Formula  Symmetry  Case  Method  Remark  Result  experiment
quartz (silicon(IV) oxide)  #154  -  r2SCAN meta-GGA  -  formation enthalpy -3.06 eV atom⁻¹  formation enthalpy -910.6 kJ/mol (298.15 K, CODATA key value)
TiMoCoAl5 intermetallic  #123  point defect Sc_Mo, 1 in every 4 substituted  GGA-PBEsol  -  density of states N(E) averaged over approximately E_F ± 0.4 eV 0.656 states/eV per atom; DOS spin polarization near E_F 5.40 %; total magnetic moment per cell 1.347 μB; largest local magnetic moment (spin contribution) 0.922 μB  -
B1 Ca3 N3  #123  (110)-oriented surface, 12.5 Å thick layer  revPBE+D3(BJ)  -  ionisation energy 2.52 eV  -
S1 Se1 Ta1  #160  2D sheet, 3L  PBE+D3(BJ)  doubtful  WF 5.75 eV  -
SnGe  P63mc  -  r2SCAN meta-GGA  -  atomic volume 28.7 Å^3/atom  -
Cs2PtI6 (cesium hexaiodoplatinate(IV))  #225  -  GGA-PBEsol  -  computed minimum direct band gap 0.358 eV  band gap 1.3 eV (powder, experimental gap)
ordered In0.5Ga0.5S  -  2D sheet  GGA-PBEsol  doubtful  electron affinity 4.50 eV  -
SnSi2 (tin silicide)  #139  (110)-oriented surface, 11.8 Å thick layer  SCAN  -  WF 4.22 eV  -
Al1 As4 Ga3 In4 Sb4  #160  -  PET-MAD-S 1.6 (machine-learned potential)  -  atomic volume 28.7 Å^3/atom  -
PdNiSi2  P21/m  (001) surface, 5.9 Å film  GGA-PBE  -  surface energy 1.63 J m-2  -
Hf2 S1 Se1 Te2  #156  -  DFT-LDA  -  density of states N(E) averaged over approximately E_F ± 0.4 eV 0.211 states/eV per atom  -
Ba2Si (dibarium silicide)  #225  (111)-oriented surface, 13.9 Å thick layer  r2SCAN meta-GGA  -  ionisation energy 1.97 eV  -
L10 MnGa  #123  (110)-oriented surface, 11.3 Å thick layer  GGA-PBE  -  WF 4.45 eV  -
WMo2C3 (tungsten molybdenum carbide)  #8  -  PET-OMat-S (machine-learned potential)  -  bulk modulus B_0 355 GPa  -
NbPb2 intermetallic  #180  -  optB88-vdW  -  density of states N(E) averaged over approximately E_F ± 0.4 eV 0.568 states/eV per atom  -
TiW2 intermetallic  #12  (100)-oriented surface, 7.8 Å thick layer  PET-MAD-S 1.6 (machine-learned potential)  -  surface energy 3.34 J m-2  -